K2IrF6 (P-3m1): theory against experiment

Volume
- expt.: 15.00 Å³/atom (diffraction)
- calculated, MACE-MPA-0 (machine-learned potential): 16.34 Å³/atom
- calculated, vdW-DF-cx: 14.85 Å³/atom
- calculated, SevenNet-0 (machine-learned potential): 15.85 Å³/atom
- calculated, optB88-vdW: 14.22 Å³/atom
- calculated, DFT (r2SCAN): 14.66 Å³/atom
- calculated, DFT (PBE): 15.96 Å³/atom
- calculated, DFT (PBEsol): 14.72 Å³/atom

Lattice constant c
- expt.: 4.651 Å (diffraction)
- expt.: 4.63 Å (hexagonal, X-ray powder diffraction)
- calculated, DFT (r2SCAN): 4.583 Å
- calculated, DFT (PBEsol): 4.592 Å

Lattice constant a
- expt.: 5.789 Å (diffraction)
- calculated, DFT (PBEsol): 5.773 Å
- calculated, DFT (r2SCAN): 5.767 Å